The (11-20) surface of In2Ga2STe3 in R3m (6.2 Å film) was studied in r2SCAN meta-GGA, where its surface formation energy equals 0.22 J/m^2.
Within DFT (PBEsol), a (100)-oriented monoclinic TeSe5 surface in C2 (21.1 Å thick) is found to have an E_vac − E_VBM of 5.48 eV.
Within PET-OMat-S (machine-learned potential), the (110) surface plane of tetragonal LaZrPd2 intermetallic in P4/mmm (4.7 Å thick) is found to have a surface formation energy of 0.78 J/m^2.
Within SevenNet-l3i5+D3(BJ) (machine-learned potential), a nanosheet of tetragonal ytterbium oxide bromide in P4/nmm (thickness of 3 layers) is found to have a cleavage energy of 0.34 J/m^2.
Within r2SCAN meta-GGA, the point defect Vac_Cd⁰ in monoclinic ordered Cd0.25Zn0.75O in P21 (32-atom simulation cell) is found to have a net spin magnetic moment per cell of 1.934 Bohr magnetons and a highest spin magnetic moment among all atomic sites of 0.363 Bohr magnetons.
The (111) surface plane of cubic Ti6Al2C (titanium aluminum carbide) in Fm-3m (14.1 Å thick) was studied in r2SCAN meta-GGA, where its total magnetic moment per atom equals 0.45 μB per atom.
A neutral I-on-Tl antisite in MoTlOI4 in P1 (28-atom cell, from the pure elements) was studied in HSE06 hybrid DFT (remark: not the ground state; doubtful: it includes the strain energy of another functional's geometry), where its defect formation energy equals 2.64 eV.
Within DFT-LDA, the point defect Hg_Zn in tetragonal Ti3WZn2 intermetallic in P4/mmm (site fraction 1/8) is found to have an average DOS within approximately ±0.4 eV of the Fermi level of 0.907 states/eV per atom.
orthorhombic HfTl2Ga intermetallic in Fmmm was studied in DFT (PBEsol), where its bulk modulus B_0 equals 84 GPa.
Within r2SCAN+SOC, the point defect Sn_Zn (site 3 of 5) in hexagonal Zn15In intermetallic in P-6m2 (site fraction 1/45) is found to have an average DOS within approximately ±0.4 eV of the Fermi level of 0.208 states/eV per atom.
Within DFT (PBEsol), cubic Zn3PbS4 (zinc lead sulfide) in Pm-3m is found to have a bulk modulus B_0 of 79 GPa.
The point defect Pd_Al⁰ (10-fold site) in monoclinic SrPd4Al8 intermetallic in C2/m (26-atom simulation cell) was studied in r2SCAN meta-GGA, where its mean radial shift ⟨Δr⟩ of the defect's first neighbours (negative if inward) equals -0.023 angstrom and its maximum host-atom displacement equals 0.174 angstrom.
The point defect As_O in zinc-blende ZnO (site fraction 1/16) was studied in LAK, where its calculated ε(lowest unoccupied) − ε(highest occupied) equals 0.000 eV.
Within DFT-LDA, P substituting for As in In3AlN3As in Pm (1 in 4) (remark: doubtful: it includes the strain energy of another functional's geometry) is found to have a substitution energy of -0.42 eV.
Within SOGGA, the (0001) surface plane of rhombohedral W3Te4 (tungsten telluride) in R-3 (7.8 Å thick) (remark: doubtful) is found to have an E_vac − E_F of 4.46 eV.
Within r2SCAN meta-GGA, the point defect Vac_Zn⁰ in tetragonal AgZn2GaO4 (silver zinc gallium oxide) in I-42m (32-atom supercell, referenced to the pure elements) is found to have a defect formation energy of 5.03 eV.
Within PET-OMat-S (machine-learned potential), Ti3TaCo8 in P-4m2 is found to have a bulk modulus B_0 of 186 GPa.
Within DFT (PBEsol), the point defect Vac_Sn⁰ in tetragonal MgLaSn intermetallic in I4/mmm (30-atom simulation cell) is found to have an average DOS within approximately ±0.4 eV of the Fermi level of 0.615 states/eV per atom.
Within DFT-LDA, monoclinic Sc8As4SbPSe2 in C2/m is found to have an average DOS within approximately ±0.4 eV of the Fermi level of 0.320 states/eV per atom.
Within DFT (PBEsol), the point defect Ca_Sr in hexagonal SrAgP (strontium silver phosphide) in P63/mmc (site fraction 1/18) is found to have a substitution energy of 0.14 eV.
tetragonal Rh8Al intermetallic in I4/mmm was studied in vdW-DF2, where its average DOS within approximately ±0.2 eV of the Fermi level equals 1.506 states/eV per atom.
tetragonal SrRh2Sn2 intermetallic in I4/mmm was studied in rev-vdW-DF2, where its average DOS within approximately ±0.2 eV of the Fermi level equals 0.420 states/eV per atom.
Within DFT (PBEsol), the point defect Vac_Si⁰ (site 11 of 14) in triclinic ordered Sn0.0625Ge0.0625Si0.875 in P1 (48-atom simulation cell) is found to have a mean radial shift ⟨Δr⟩ of the defect's first neighbours (negative if inward) of -0.496 angstrom and a maximum host-atom displacement of 1.315 angstrom.
Within r2SCAN meta-GGA, a (100)-oriented orthorhombic sodium nickel dioxide surface in Pmmn (7.0 Å thick) is found to have an average DOS within approximately ±0.2 eV of the Fermi level of 0.274 states/eV per atom, a spin polarisation near the Fermi level of -64.74 % and a highest spin magnetic moment among all atomic sites of 1.516 Bohr magnetons.
Within SevenNet-l3i5+D3(BJ) (machine-learned potential), rock-salt CsF in Fm-3m is found to have an average volume per atom of 27.7 Å³ per atom. In the lab, it shows a volume of 27.11 Å³/atom (diffraction).
The point defect Br_Se (site 1 of 9) in trigonal ordered HfSe1.8Te0.2 in P3m1 (site fraction 1/27) was studied in r2SCAN+D3(BJ), where its substitution energy equals 0.01 eV.
rhombohedral Sc4Rh2NiGa intermetallic in R-3m was studied in HSEsol, where its calculated energy band gap equals 0.00 eV.
The point defect Y_Ti (site 3 of 3) in monoclinic Ba2Ti6O13 (barium titanium oxide) in C2/m (site fraction 1/12) was studied in DFT (PBEsol), where its substitution energy equals -0.58 eV.
Within HSEsol, a (11-20)-oriented trigonal BaMnP2S8 surface in P-3 (8.7 Å thick) is found to have an E_vac − E_VBM of 6.01 eV.
Within WC, the point defect Vac_S⁰ (site 1 of 3) in a sheet of PtNb2S6 (platinum niobium sulfide) (27-atom simulation cell) is found to have an E_vac − E_F of 5.50 eV.
The point defect Ir_Pd in orthorhombic Mg2PdO4 (magnesium palladium oxide) in Cmmm (site fraction 1/4) was studied in HSE06 hybrid DFT (remark: doubtful), where its substitution energy equals -0.51 eV.
Within DFT (PBEsol), ilmenite-type magnesium metastannate in R-3 is found to have a Hill-averaged shear modulus G_H of 78.69 GPa, a modulus of elasticity (Hill average) of 201.4 GPa, a stiffness matrix element C11 of 289.0 GPa, a stiffness matrix element C12 of 124.3 GPa, a stiffness matrix element C13 of 83.69 GPa and a stiffness matrix element C33 of 228.9 GPa.